PBE+D3(BJ) run on rhombohedral CdZnSnGeO6 (R3), neutral vacancy on the Ge sublattice, 40-atom cell finished: calculated widest gap near the Fermi level = 0.915 eV, calculated gap between filled and empty levels = 0.000 eV
r2SCAN run on TaC, (110) surface slab, about 8 Å thick finished: density of states within about 0.2 eV of the Fermi level = 0.268 states/eV per atom
r2SCAN+D3(BJ) run on trigonal Mg3I5Cl (P31m) finished: electron effective mass = 0.56 m_e
PBEsol run on monoclinic Ba2ZrTiO6 (Cm), neutral vacancy on the O sublattice (next to 1 Ti), 30-atom cell finished: mean outward shift of the defect site's first shell of neighbours = 0.396 Å, largest shift of a host atom = 0.397 Å
PBE run on alpha-Ge, (111) facet, 13.3 Å film, hydrogen-capped finished: surface energy relative to the bulk and H2 molecules = 0.296 J/m²
PBE run on TiRuO4 (P-421m), (100) surface, 9.3 Å film finished: mean distance to the nearest neighbour = 1.872 Å, distance between the film's outermost nuclei = 9.211 Å, shortest distance between two atoms = 1.811 Å
HSEsol run on rhombohedral GeSb2Se4 (R3m), atomically thin sheet, 1 layer finished: calculated smallest direct gap = 0.591 eV
r2SCAN run on tetragonal PtHg2 (P4/mmm) (remark: doubtful) finished: density of states within about 0.4 eV of the Fermi level = 0.271 states/eV per atom
PBEsol run on rhombohedral Ga (R-3m), (0001) facet, 6.1 Å film finished: surface energy = 0.5 J/m2 [expt.: Ga (Cmce): mean surface energy = 0.77 J/m² (293 K)]
PBEsol run on orthorhombic CoNiB (Fmmm) finished: formation energy = -0.3 eV/atom
PBEsol run on tetragonal AuPt (P4/mmm), (110) facet, 7.9 Å film finished: surface energy = 1.6 J/m2
PBE run on delafossite PdCoO2 (R-3m) finished: density of states within about 0.4 eV of the Fermi level = 0.278 states/eV per atom
PBE run on LaGaAl, (100) film, about 13 Å thick (on the ordered crystal's own axes), with Zn for the outermost Al finished: work function = 3.1 eV
PBEsol run on trigonal CsKRb2Zr2F12 (P3m1) (remark: doubtful) finished: hole mass (harmonic mean over directions) = 7.189 m_e
r2SCAN run on hexagonal Mn2P (P-62m), (10-10) facet, 20.8 Å film finished: calculated band gap = 0.0 eV [expt.: bulk Mn2P (P-62m): band gap = 0 eV (a metal, no gap)]
Stillinger-Weber (force field) run on Zn2Cd3S4Te (I-4m2) finished: elastic constant C44 = 27.21 GPa, highest zone-centre vibration of the computed cell = 435.2 cm⁻¹, energy of mixing from Zn5S4Te and Cd5S4Te in the I-4m2 structure = 14.94 meV/atom